Simulation summary

compound  symmetry  case  theory  remark  result  observed
ferberite (iron(II) tungstate)  -  -  DFT (PBEsol)  -  refractive index at 193 nm 1.758  refractive index 2.4 (ferberite, at 671 nm)
La<sub>6</sub>O<sub>2</sub>Sn<sub>3</sub>  I4/mmm, #139  +1.6% biaxial strain in the (001) plane  r2SCAN meta-GGA  -  strain normal to the (001) plane -1.020 %  -
Al<sub>2</sub>GaPd<sub>3</sub>Zr<sub>3</sub>  Amm2, #38  -  r2SCAN meta-GGA  -  density of states within about 0.2 eV of the Fermi level 0.372 states/eV per atom  -
Sr3AsClBr2  P4/mmm  -1% biaxial strain in the (001) plane  HSE06 hybrid DFT  -  strain normal to the (001) plane 0.254 %  -
B3AlNP3  Amm2  -  DFT (PBEsol)  -  transverse speed of sound in a polycrystal 6.505 km/s; elastic Debye temperature 941.6 K  -
HfNbO₄  C2/m  -  r2SCAN meta-GGA  -  density of states within about 0.4 eV of the Fermi level 0.305 states/eV per atom  -
Ba<sub>3</sub>O<sub>5</sub>Sn  P-43m, #215  on the lattice of Ba3GeO5  GW (G0W0 from HSE06)  -  calculated smallest direct gap 3.273 eV  -
TaNb2Ru8Co  Cm  -1% biaxial strain in the (001) plane  r2SCAN meta-GGA  -  volume 14.1 Å³/atom  -
face-centered cubic platinum  -  -3.6% uniaxial strain along [001]  MN15-L  -  calculated band gap 0.00 eV  unstrained Pt (Fm-3m): band gap 0 eV (a metal, no gap)
As<sub>2</sub>La<sub>4</sub>NbTe  P2/m, #10  -  r2SCAN meta-GGA  -  bulk modulus 57 GPa  -
NiSn<sub>8</sub>  P-62m, #189  -  PET-OMat-S (machine-learned potential)  -  volume 26.0 Å³/atom  -
BrF<sub>6</sub>Na  R-3m, #166  -  RPA@r2SCAN  doubtful: it includes the strain energy of another functional's geometry  formation energy -1.22 eV/atom  -
Al<sub>4</sub>CoNiRu<sub>2</sub>  Immm, #71  -  vdW-DF2  -  volume 13.4 Å³/atom  -
γ′-AlCo<sub>3</sub>  -  +1.5% biaxial strain in the (001) plane  EAM (force field)  -  energy relative to the unstrained cell 3.800 meV/atom; mean in-plane stress, positive in tension 3.768 GPa  -
Lu<sub>3</sub>O<sub>14</sub>Ta<sub>2</sub>Y<sub>3</sub>  C2, #5  -  r2SCAN meta-GGA  -  volume 13.1 Å³/atom  -
V3ZrS3Se5  Cm  on the lattice of Hf3ZrS3Se5  PBEsol+DMFT  -  largest lasting moment of a d shell in the paramagnet 1.287 μB; largest instantaneous moment of a d shell 2.078 μB; mass enhancement of the quasiparticles 2.267  -